## (211)-oriented CoFeV2 surface in Fm-3m
r²SCAN+rVV10 results
work function: 4.2 eV

## InO in I4/mmm
r²SCAN+U results
formation energy: -1.6 eV/atom

## FeAuSi2 in R-3m
r2SCAN results
volume: 15 Å³/atom

## HgCs4P2 in R-3m
r²SCAN+rVV10 results
net magnetic moment: 0.0 μB/atom

## Mn3As in Pm-3n, double counting: fixed, bands: pbesol, kelvin: 600
PBEsol+DMFT at 600 K with a fixed double counting results
magnetic ions' share of the states at the poorer edge of the gap by DMFT, taken as 0 if there is no gap or a wide band sets it: 0.00 %

## CrSi3 in P21/m
r2SCAN results
computed band gap: 0.0 eV

## CuCoS4C4N4 in P2/m
HSE06 results
computed least direct gap: 1.13 eV

## Ta2B in I4/mcm
r2SCAN results
volume: 14 Å³/atom
experiment: volume 13.56 Å³/atom (diffraction)

## Be3Pd2Co in P-3m1
r2SCAN results
largest atomic moment: 1.04 μB
magnetisation: 0.00 T
size of the spin polarisation at Fermi level: 0.00 %
lead of parallel spins over the best other order: -35 meV per magnetic atom

## CuFe2Mg3Ge3 in P4/nmm
r2SCAN results
density: 5.33 g/cm³
cohesive energy: 3.50 eV/atom
states at Fermi level: 0.368 per eV per atom

## Ga3Mn4Mo2C3 in Cmcm
r2SCAN results
net magnetic moment: 1.0 μB/atom

## 6H-MnCsF3
the calculation of canting by spin-orbit coupling (symmetry alone) results
canting angle: 0.00 °
weak moment per magnetic atom: 0.000 μB
weak magnetisation μ0M: 0 mT